| compound | space group | case | functional | remark | result | expt. |
|---|---|---|---|---|---|---|
| MoFeGaC | P-3m1 | - | PET-OMat-S (machine-learned potential) | - | mean atomic volume 12 Å3/atom | - |
| Cu2HgSiSTe3 | Cm | - | SevenNet-0 (machine-learned potential) | - | mean atomic volume 26 Å3/atom | - |
| Hf2Mn3Fe | R-3m | - | GGA-PBEsol | - | formation enthalpy -0.3 eV/atom | - |
| Rb2KAs | P63/mmc | (0001) in-plane biaxial strain of -0.5% | HSE | - | theoretical min. direct gap 0.610 eV; E_strain 0.258 meV atom⁻¹; average in-plane stress (σ_xx + σ_yy)/2 (tensile > 0) -0.160 GPa | - |
| wolframite-type ScTaO4 | - | - | GGA-PBEsol | - | mean atomic volume 12 Å3/atom | - |
| WCo5PtAl | Amm2 | - | SOGGA | - | total magnetic moment per atom 0.4 μB per atom | - |
| LiPtSn | F-43m | - | SCAN+rVV10 | - | theoretical bandgap energy 0.0 eV | - |
| BaGa2Te4 | Cccm | - | PET-OMat-S (machine-learned potential) | - | formation enthalpy -0.8 eV/atom | - |
| Sr2CaRuO6 | I4/m | - | LDA | - | total magnetic moment per atom 0.2 μB per atom | - |
| I-Cu2WS4 | - | - | r2SCAN-L | doubtful: it includes the strain energy of another functional's geometry | formation enthalpy -0.5 eV/atom | - |
| VNi | P4/nmm | - | HSE | - | density of states N(E) averaged over approximately E_F ± 0.2 eV 0.413 states/eV per atom; average Fermi velocity 5.355 10⁵ m/s | - |
| K2FeSe2O6 | R-3m | - | GGA-PBEsol | without LO-TO splitting | maximum zone-center phonon frequency (no LO-TO splitting) 757 cm^-1 | - |
| NpPt2Ge2 | I4/mmm | - | optB86b-vdW | not the ground state; doubtful: it includes the strain energy of another functional's geometry | formation enthalpy -0.4 eV/atom | - |
| LiHfIrGe | F-43m | - | r²SCAN | - | lowest optical phonon frequency at Γ (imaginary shown as negative) 160.8 cm^-1 | - |
| K2PbZn2S4 | C2/m | - | HSE | - | mean atomic volume 25 Å3/atom | - |
| TeAsCl | P3m1 | - | PBEsol+D3 | - | single-crystal elastic constant C33 52.95 GPa; single-crystal elastic constant C44 27.16 GPa; VRH Poisson's ratio 0.261 | - |
| CsCdBiBr6 | P-31c | - | r²SCAN | - | formation enthalpy -1.3 eV/atom | - |
| CoCu2 | I4/mmm | - | LDA (VWN) | - | total magnetic moment per atom 0.5 μB per atom | - |
| Y6As2SbBi3 | C2/m | at 1 GPa | GGA-PBEsol | - | theoretical bandgap energy 0.0 eV | - |
| Sr6TaO8 | Fm-3m | (001) in-plane biaxial strain of -1% | GGA-PBEsol | - | density of states N(E) averaged over approximately E_F ± 0.4 eV 0.308 states/eV per atom; E_strain 2.016 meV atom⁻¹; average in-plane stress (σ_xx + σ_yy)/2 (tensile > 0) -1.726 GPa | - |
| TaPd3Si5 | Imm2 | - | GGA-PBEsol | - | formation enthalpy -0.2 eV/atom | - |
| Hf3Zr3NiSb2 | P-62m | - | mBEEF | - | density of states N(E) averaged over approximately E_F ± 0.2 eV 0.690 states/eV per atom | - |
| Ni3Sb | I4/mmm | - | HSE | - | mean atomic volume 12 Å3/atom | Ni3Sb (Pmmn): volume = 13.02 Å³/atom (diffraction) |
| Ru3CoPt2Ni2 | Pmmm | - | PET-OMat-S (machine-learned potential) | without LO-TO splitting | maximum zone-center phonon frequency (no LO-TO splitting) 236 cm^-1 | - |